Simulation summary

According to HSE06, NaLiMoO4 (Cmcm) has a calculated least direct gap of 5.90 eV and a calculated band gap with spin-orbit coupling of 5.78 eV.
At the HSE06 level, C6H8O4 (P-1) shows a calculated least direct gap of 4.64 eV and a calculated band gap with spin-orbit coupling of 4.64 eV.
According to HSE06, K2F13 (P-1) has a calculated least direct gap of 3.98 eV.
Experimentally, SiP (Cmc21) has a band gap of 1.71 eV. At the HSE06 level, orthorhombic SiP (Cmc21) shows a calculated least direct gap of 1.98 eV and a calculated band gap with spin-orbit coupling of 1.87 eV.
At the r2SCAN+rVV10 level, C20H12Cd3N14S6 (P-1) shows a calculated least direct gap of 2.49 eV.
At the HSE06 level, RbU(SO4)2 (P63/mmc) shows a calculated least direct gap of 3.43 eV.
At the HSE06 level, Sr5Bi2Te2S6 (P-3m1) shows a calculated least direct gap of 1.60 eV, a calculated band gap with spin-orbit coupling of 0.60 eV and a calculated least direct gap with spin-orbit coupling of 0.60 eV.
At the GW (G0W0@r2SCAN) level, Ag3PSe4 (Pmn21) shows a calculated least direct gap of 1.61 eV, a quasiparticle weight at valence top of 0.76, a quasiparticle weight at conduction bottom of 0.78, a calculated band gap with spin-orbit coupling of 1.44 eV and a calculated least direct gap with spin-orbit coupling of 1.61 eV.
At the HSE06 level, Y3CrS6 (Pnnm) shows a calculated least direct gap of 1.30 eV.
As measured, InGaS3 (P61) has a band gap of 2.73 eV (imaging spectroscopic ellipsometry). According to HSE06, InGaS3 (P61) has a calculated least direct gap of 3.20 eV and a calculated band gap with spin-orbit coupling of 3.16 eV.
At the r²SCAN level, K2TeF6 (P31c) shows a calculated least direct gap of 5.08 eV and a calculated band gap with spin-orbit coupling of 4.94 eV.
According to GW (G0W0@r2SCAN), MgHg2CdTe4 (I-42m) has a calculated least direct gap of 1.29 eV, a quasiparticle weight at valence top of 0.75, a quasiparticle weight at conduction bottom of 0.78, a calculated band gap with spin-orbit coupling of 1.04 eV and a calculated least direct gap with spin-orbit coupling of 1.04 eV.
At the HSE06 level, Ra2PoO4 (I4/mmm) shows a calculated least direct gap of 0.94 eV, a calculated band gap with spin-orbit coupling of 0.19 eV and a calculated least direct gap with spin-orbit coupling of 0.19 eV.
According to r2SCAN+rVV10, C13H15IO4 (P1) has a calculated least direct gap of 3.88 eV and a calculated band gap with spin-orbit coupling of 3.81 eV.
When Bi2Te3 (R-3m) is measured, the smallest direct gap is 0.18 eV. When Bi2Te3 (rhombohedral tetradymite, R-3m) is measured, the band gap is 0.13 eV (earlier experiments). According to HSE06, Bi2Te3 (C2/m) has a calculated least direct gap of 1.14 eV, a calculated band gap with spin-orbit coupling of 0.27 eV and a calculated least direct gap with spin-orbit coupling of 0.30 eV.
At the HSE06 level, C2H10N12O (P-1) shows a calculated least direct gap of 4.93 eV and a calculated band gap with spin-orbit coupling of 4.64 eV.